Formula & Symmetry & System & Method & Remark & Volume [Å³/atom] & measured \\
\hline
lanthanum oxide LaO$_{2}$ & Fm-3m & - & r2SCAN & - & 15.7 & - \\
calcium aluminum selenide Ca$_{2}$Al$_{2}$Se$_{5}$ & P-3m1 & - & r2SCAN+D3(BJ) & - & 25.6 & - \\
Mn7Ru & Im-3m & - & r2SCAN & doubtful & 15.0 & - \\
In$_{3}$Ga$_{4}$BSb$_{8}$ & P3m1 & uniaxial [11-20] strain of +2.4% & PET-MAD-S 1.6 (machine-learned potential) & - & 30.1 & - \\
Sb3S3O2 & I4/mmm & -3% biaxial strain in the (001) plane & SevenNet-0+D3(BJ) (machine-learned potential) & - & 18.3 & - \\
calcium manganese bismuth oxide Ca$_{2}$MnBiO$_{6}$ & C2/m & uniaxial [010] strain of -1.6% & PBEsol & - & 12.2 & - \\
lead iron zirconium oxide PbFe$_{2}$ZrO$_{6}$ & R32 & - & SevenNet-0 (machine-learned potential) & - & 12.1 & - \\
URh2Ge2 & I4/mmm, No. 139 & - & PBEsol & - & 16.9 & - \\
hafnium cobalt nickel germanide Hf$_{4}$CoNi$_{3}$Ge$_{4}$ & I-42m & (001) biaxial strain, ε = +2% & PBEsol & - & 15.4 & - \\
Ga3Te4 & C2/m & - & r2SCAN & - & 29.5 & - \\
CsPbCO3H & P-6m2 & at 3 GPa & PET-OMat-S (machine-learned potential) & - & 17.2 & - \\
Ga2TeS & R3m & -2% uniaxial strain along [1-100] & PET-MAD-S 1.6+D3(BJ) (machine-learned potential) & - & 25.4 & - \\
Ti$_{6}$NbAl$_{5}$ intermetallic & Cmmm & - & r2SCAN & - & 16.3 & - \\
ZrTeFI & R3m & ordered R3m structure with 55% unlike-atom pairs & HSE06+D3 & - & 25.3 & - \\
K3CuS2 & I41/amd & - & PET-MAD-S 1.6 (machine-learned potential) & - & 28.5 & - \\
Na5BiO5 & C2/m & - & r2SCAN & - & 13.7 & - \\
VZrCN & R3m & +1% uniaxial strain along [0001] & PBEsol & - & 10.4 & - \\
C4N5Te3 & P-1 & at 4.5 GPa & r2SCAN+D3(BJ) & - & 14.0 & - \\
Nb$_{5}$Pt$_{2}$ intermetallic & I4/mmm & - & MACE-MPA-0 (machine-learned potential) & - & 17.5 & - \\
Mo2ReSSe5 & Cm & at 8 GPa & r2SCAN+D3(BJ) & - & 17.7 & - \\
corundum-type gallium oxide & - & (10-10) biaxial strain, ε = -1.2% & PBEsol & - & 9.6 & unstrained Ga2O3 (C2/m): volume = 10.44 Å³/atom (273 K, diffraction) \\
ytterbium bismuth oxide Yb$_{4}$Bi$_{2}$O & I4/mmm & - & HSE06 & - & 25.2 & - \\
YPd5Ge2 & Immm & - & PET-OMat-S (machine-learned potential) & - & 17.4 & - \\
BeCd$_{3}$S$_{2}$Se$_{2}$ & R3m & - & PBEsol & - & 23.6 & - \\